LDA run on monoclinic Hf3PtS4Te4 (space group #10), (100) plane strained biaxially by +3% finished: density of states within about 0.4 eV of the Fermi level = 0.281 states/eV per atom
PBEsol run on trigonal yttrium niobium nitride YNbN2 (space group #156), ordered P3m1 structure with 12% unlike-atom pairs finished: energy of formation = -1.46 eV per atom
HSE06 run on orthorhombic ordered Mg0.5Zn0.5Na2SiSe4 (space group #38), pressure: 1 GPa finished: lattice constant a = 7.894 Å, lattice constant b = 7.891 Å, lattice constant c = 13.45 Å, density = 3.448 g/cm³, mean distance to the nearest neighbour = 2.434 Å, shortest distance from Mg to its first shell of neighbours = 2.576 Å
PET-OMat-S (machine-learned potential) run on monoclinic Ti-Rh-Al compound Ti2RhAl5 (space group #12) finished: lowest optical phonon at the zone centre (negative if imaginary) = 41.93 cm⁻¹
HSE06 run on rhombohedral ordered Hg0.2Zn0.8S0.4Te0.6 (space group #160), +1% (0001) biaxial strain, out-of-plane dimension fixed finished: calculated smallest direct gap = 0.314 eV
PET-OMAD-S+D3(BJ) (machine-learned potential) run on monoclinic CH7N7O4 (space group #7) finished: volume = 8.9 Å³ per atom [experiment: volume 9.59 Å³/atom (293 K, diffraction)]
rVV10 run on monoclinic C10H10Cl4N2Pt (space group #12), pressure: 3 GPa finished: calculated band gap = 0.87 eV
r²SCAN run on orthorhombic ordered Ga0.5Al0.5P0.5As0.5 (space group #25) finished: onset of strong absorption (10 per μm) = 2.886 eV, reflectance at 589 nm = 30.03 %, refractive index at 589 nm = 3.423, extinction coefficient at 589 nm = 0.076, refractive index at 193 nm = 1.530, extinction coefficient at 193 nm = 2.870
r²SCAN run on orthorhombic Ba-Sn-Bi compound BaSnBi2 (space group #63), (100) plane strained biaxially by +1% finished: density of states within about 0.2 eV of the Fermi level = 0.434 states/eV per atom, energy relative to the unstrained cell = 0.651 meV/atom, mean in-plane stress, positive in tension = 0.348 GPa
HSE06 run on rhombohedral manganese platinum telluride MnPtTe (space group #160), uniaxial strain ∥ [1-100]: -1% finished: calculated band gap = 0.00 eV
TPSS run on SrMoFeP2 (space group I-4m2) finished: net moment = 0.48 μB per atom
mBJ run on AuAlSnSe4 (space group I-4) (remark: doubtful) finished: hole mass (harmonic mean over directions) = 1.674 m_e
MACE-MPA-0 (machine-learned potential) run on V4Pd3Pt (space group Fmm2) finished: energy of formation = -0.27 eV per atom
HISS+SOC run on tetragonal tungsten silicide W3Si2 (space group #127) finished: calculated band gap = 0.00 eV
HISS+SOC run on rhombohedral BaTl2Se2O8 (space group #166) finished: elastic constant C13 = 16.78 GPa, elastic constant C33 = 41.04 GPa, elastic constant C44 = 9.89 GPa, Poisson's ratio (Hill average) = 0.418, longitudinal speed of sound in a polycrystal = 2.319 km/s, transverse speed of sound in a polycrystal = 0.869 km/s
PBEsol run on orthorhombic Nb-Mo-Al compound Nb6Mo5Al (space group #71) finished: energy of formation = -0.14 eV per atom